Computed values

HSE gives Li2VF6 (R-3) a calculated band gap E_g of 2.69 eV. r²SCAN gives Cu1 Si3 Sr3 Zn2 (No. 63) a calculated band gap E_g of 0.00 eV. an optimally tuned hybrid with spin-orbit coupling gives N3 Ta1 Zn2 (No. 36) a calculated band gap E_g of 3.60 eV. Experimentally, N3 Ta1 Zn2 (alloy, P63mc) has a band gap of 2.4 eV (film, UV-Vis absorption). r²SCAN predicts that F9 K8 O6 Ta2 Tl3 (No. 139) has a calculated band gap E_g of 2.77 eV. GW (G0W0 from HSE06) gives Ge1 Nb2 Te4 (No. 14) (start: HSE06) a calculated band gap E_g of 0.26 eV. HSE predicts that Ba2 Bi1 I1 (No. 15) has a calculated band gap E_g of 1.26 eV. HSE gives O4 Sb1 Sc1 (No. 113) a calculated band gap E_g of 3.93 eV. r²SCAN gives Zr3Pb2B4 (P-6m2) a calculated band gap E_g of 0.00 eV.